Computed values

PET-OMAD-S (machine-learned potential) gives B1 Si2 Ta6 (space group P-62m) an atomic volume of 15 Å3/atom. PET-OMAD-S+D3(BJ) (machine-learned potential) predicts that aluminium arsenide has an atomic volume of 22 Å3/atom. In the lab, it shows a volume of 22.67 Å³/atom (diffraction). MACE-MPA-0+D3(BJ) (machine-learned potential) gives Ba1 O6 Sn1 Sr1 Zr1 (space group P4mm) (SL with (m, n) = (1, 1)) an atomic volume of 14 Å3/atom. SevenNet-l3i5 (machine-learned potential) predicts that Ge1 Mg2 O6 Sn1 (space group Pm) (SL with (m, n) = (2, 2)) has an atomic volume of 12 Å3/atom. PBEsol gives In2NAs (space group P3m1) an atomic volume of 21 Å3/atom. optB88-vdW gives Ni2SnBi (space group P-3m1) (4 + 4 superlattice) an atomic volume of 19 Å3/atom. PBE+D3(BJ) predicts that Mo2 Re2 S2 Se5 Te1 (space group P3m1) (SL with (m, n) = (2, 2)) has an atomic volume of 19 Å3/atom. SevenNet-0 (machine-learned potential) gives Nb1 O8 Sc2 Ta1 (space group Pmma) (SL with (m, n) = (2, 2)) an atomic volume of 12 Å3/atom. LDA predicts that aluminium antimonide has an atomic volume of 28 Å3/atom. Experimentally, it has a volume of 28.86 Å³/atom (diffraction). MACE-MPA-0 (machine-learned potential) gives Ge2 Mo1 Si2 W1 (space group Amm2) (SL with (m, n) = (1, 1)) an atomic volume of 14 Å3/atom. SevenNet-0 (machine-learned potential) predicts that CuPt-ordered In2AsSb (space group R3m) has an atomic volume of 33 Å3/atom. r²SCAN predicts that cubic perovskite cesium cadmium tribromide has an atomic volume of 34 Å3/atom. As measured, it has a volume of 30.28 Å³/atom (diffraction).